Q: What does HSE06 give for Ti$_{4}$Ta$_{4}$C$_{7}$N in C2/m (close pair) (remark: doubtful: it includes the strain energy of another functional's geometry)?
A: The E$_{int}$ of the pair (< 0 for attraction) is 0.131 eV.

Q: What does PBEsol give for Ta$_{2}$Ru$_{3}$IrAl$_{2}$ in P4mm?
A: The c$_{33}$ is 315.9 GPa, the c$_{44}$ is 122.9 GPa, the VRH Poisson's ratio is 0.345, the longitudinal acoustic velocity (polycrystalline average) is 5.263 km/s, the polycrystalline transverse sound velocity is 2.559 km/s and the Debye temperature from elastic constants is 351.8 K.

Task: estimate the PET-MAD-S 1.6 (machine-learned potential) result for CaPdGe in P2$_{1}$/c.
Answer: cell volume per atom 20.5 Å³/atom

Experiment gives undoped YTaN2O (alloy, Pnma) a band gap of 2.1 eV (diffuse reflectance).
Task: estimate the HSE06 result for a neutral O monovacancy in YTaN$_{2}$O in Pmc2$_{1}$ (40-atom cell).
Answer: calculated largest gap near E$_{F}$ 1.702 eV and calculated HOMO-LUMO energy gap ΔE$_{HL}$ 1.442 eV